DFT results

Compound & Symmetry & System & experiment & Method & Remark & Result \\
\hline
Hg$_{2}$O$_{7}$Pt$_{2}$ & Fd-3m & +2% uniaxial strain along [001] & - & DFT-PBE & - & volume per atom 13 Å^3/atom \\
C$_{5}$Ge$_{3}$Si$_{5}$Sn$_{3}$ & P3m1 & - & - & rev-vdW-DF2 & - & volume per atom 16 Å^3/atom \\
Ge$_{3}$Si$_{5}$Ti$_{8}$ & Cm & at 8 GPa & - & DFT-PBE & - & electronic DOS in a window of about ±0.4 eV centered on the Fermi energy 0.554 states/eV per atom \\
NNb & P6$_{3}$mc & - & NNb (Fm-3m): volume 10.52 Å³/atom (diffraction) & DFT-PBE & - & volume per atom 13 Å^3/atom \\
As$_{3}$Ga$_{2}$In & I-4m2 & +2.4% biaxial strain in the (001) plane & - & PET-OMAD-S (machine-learned potential) & - & volume per atom 25 Å^3/atom \\
BaHf$_{2}$O$_{6}$Sr & Amm2 & - & - & mBJ & doubtful & directionally averaged hole effective mass (harmonic mean) 1.436 m0 \\
AlB2-type B$_{2}$Ti & - & -1% biaxial strain in the (11-20) plane & unstrained B2Ti (P6/mmm): band gap 0 eV (a metal, no gap) & revPBE & - & calculated electronic band gap 0.0 eV \\
rhombohedral AlBiFe₂O₆ & R3, rhombohedral & - & - & DFT-PBEsol & - & ρ$_{calc}$ 6.816 g/cc; mean NN distance 1.965 Å; cell length a 5.198 Å; lattice parameter c 13.86 Å; avg. NN distance at the Al site (6 neighbors) 1.944 Å \\